Computed values

According to DFT (PBEsol), Co₂Ir (I4/mmm) has a lattice constant a of 2.603 Å, a lattice constant c of 10.41 Å, a density of 14.60 g/cm³, a mean distance to the nearest neighbour of 2.493 Å, a shortest distance from Ir to its first shell of neighbours of 2.566 Å and a longest distance from Ir to its first shell of neighbours of 2.603 Å. According to HSE06@PBE, corundum-type In₂O₃ (R-3c) (-2.4% biaxial strain in the (0001) plane, other dimensions held) has a theoretical band gap of 3.0 eV. When unstrained In2O3 (corundum (α), R-3c) is measured, the optical gap is 3.7 eV. According to DFT (PBEsol), CuAu-ordered Ga2SbAs (P-4m2) (-0.8% biaxial strain in the (100) plane) has an energy relative to the unstrained cell of 1.308 meV/atom and a mean in-plane stress, positive in tension of -0.991 GPa. At the DFT (PBEsol) level, MnGa₂O₄ (Fd-3m) shows a formation energy of -1.8 eV/atom. At the DFT (PBEsol) level, ZrTi6N7 (C2/m) (-0.75% biaxial strain in the (001) plane) shows a longest distance from Zr to its first shell of neighbours of 2.207 Å and a strain normal to the (001) plane of 0.439 %. According to MACE-MPA-0 (machine-learned potential), ordered Hf₀.₅Ti₀.₅Si₂ (C2/m) has a volume of 15 Å³/atom. According to DFT (PBEsol), Li₂Ag (P6/mmm) has an elastic constant C13 of 18.67 GPa, an elastic constant C33 of 114.0 GPa, an elastic constant C44 of 9.42 GPa, a Poisson's ratio (Hill average) of 0.323, a longitudinal speed of sound in a polycrystal of 3.647 km/s and a transverse speed of sound in a polycrystal of 1.864 km/s. According to DFT-LDA, Bi2Te3 (R-3m) (+0.8% biaxial strain in the (0001) plane) has an energy relative to the unstrained cell of 0.905 meV/atom and a mean in-plane stress, positive in tension of 0.541 GPa. According to DFT (PBEsol), Co (Fm-3m) (spins alternating (001) planes) has a volume of 10 Å³/atom. In the lab, Co (Fm-3m) shows a volume of 11.13 Å³/atom (diffraction). At the DFT-LDA level, MgGePb2N4 (I-4) (on the lattice of MgGeSn2N4) shows a mean distance to the nearest neighbour of 1.976 Å and a mean distance from the Pb site to its 4 nearest neighbours of 2.277 Å. According to DFT (PBEsol), SiWO₅ (Pm) (+1.5% biaxial strain in the (001) plane, other dimensions held) (remark: doubtful) has a hole mass (harmonic mean over directions) of 3.567 m_e. At the DFT (PBEsol) level, Ag₃Cu₃Sn₂ (Pm) (-1% biaxial strain in the (001) plane) shows a volume of 16 Å³/atom. At the PBE0@PBE level, a sheet of PtTe2 (+2.25% uniaxial strain along a shortest lattice vector) shows an ionization potential of 5.3 eV. At the PET-OMAD-S (machine-learned potential) level, Sc₂InAl₃N₆ (Amm2) (-1% biaxial strain in the (001) plane) shows an energy relative to the unstrained cell of 2.381 meV/atom and a mean in-plane stress, positive in tension of -3.754 GPa. According to MACE-MPA-0 (machine-learned potential), Nb₆InSn (Pm-3) has a bulk modulus of 122 GPa. At the DFT (PBE) level, Mn₃Co (P4/mmm) (remark: doubtful) shows a density of 7.951 g/cm³, a mean distance to the nearest neighbour of 2.476 Å, a lattice constant a of 4.049 Å, a lattice constant c of 2.849 Å and a mean distance from the Mn site to its 8 nearest neighbours of 2.476 Å. At the DFT-LDA level, paraelectric hexagonal YMnO₃ (P6₃/mmc) (+2% biaxial strain in the (10-10) plane) shows a largest spin moment on one atom of 3.916 μB. Measurements on unstrained YMnO3 (hexagonal YMnO3 type, P63cm) find an ordered moment of 3.5 μB (for Mn, neutron diffraction). At the SevenNet-l3i5 (machine-learned potential) level, Cd₂BeSSe₂ (I-4m2) shows a volume of 24 Å³/atom. According to PET-MAD-S 1.6 (machine-learned potential), ordered Hf₀.₅Zr₀.₅H₂ (Imma) (remark: doubtful: it relaxed to a cell whose proportions differ from the given one's by over 8%) has a shear modulus (Hill average) of 24.92 GPa, a Young's modulus (Hill average) of 69.29 GPa, a highest zone-centre vibration of the computed cell of 1318 cm⁻¹, an energy relative to the R-3m order of -0.436 meV/atom, a Poisson's ratio (Hill average) of 0.390 and a longitudinal speed of sound in a polycrystal of 4.050 km/s. According to DFT (PBE), K2PtC2 (P-3m1) (+3% uniaxial strain along [11-20]) (remark: doubtful) has a hole mass (harmonic mean over directions) of 0.488 m_e. According to DFT (PBEsol), In₄Al₃P₃As₄ (R3m) (+1% biaxial strain in the (0001) plane, other dimensions held) has a theoretical smallest direct gap of 0.374 eV. According to r2SCAN meta-GGA, monoclinic ZrO₂ (remark: doubtful: it includes the strain energy of another functional's geometry) has a formation energy of -3.8 eV/atom. In the lab, it shows a formation enthalpy of -258.2 kcal/mol, or -3.732 eV/atom (baddeleyite). At the PET-MAD-S 1.6 (machine-learned potential) level, Y₂F₃Cl₃ (P-6m2) shows a formation energy of -3.1 eV/atom. According to HSE06 hybrid DFT, In2ZnF4 (I4/mmm) has a theoretical band gap of 3.4 eV. At the DFT (PBE) level, Mg₂CdZn₂O₅ (R3m) (+2% uniaxial strain along [11-20], other dimensions held) shows a theoretical band gap of 0.7 eV. At the DFT (PBE) level, LaBi2TiO6 (P3m1) shows a density of 7.875 g/cm³, a mean distance to the nearest neighbour of 2.264 Å, a lattice constant a of 3.769 Å, a lattice constant c of 12.01 Å and a mean distance from the Bi site to its first shell of neighbours of 2.411 Å. According to PET-OMat-S (machine-learned potential), TaV5C4Si2 (P-3m1) (remark: without LO-TO splitting) has a highest zone-center phonon of 649 cm-1. At the revPBE+D3(BJ) level, hexagonal Li₃Sb (P6₃/mmc) shows a theoretical smallest direct gap of 2.020 eV. Experimentally, Li3Sb (Fm-3m) has a smallest direct gap of 3.1 eV (film, optical). According to PBE+D3(BJ), CdZnSi2O6 (R3) (+1.5% biaxial strain in the (0001) plane) has an electron effective mass of 0.30 m_e. According to DFT-LDA, AlB2-type VB₂ has a lowest optical phonon at the zone centre (negative if imaginary) of 488.3 cm⁻¹. At the revPBE level, TlF (Fm-3m) shows a theoretical band gap of 2.6 eV. According to DFT (PBE), HgZnSeTe (R3m) (remark: without LO-TO splitting) has a highest zone-center phonon of 193 cm-1.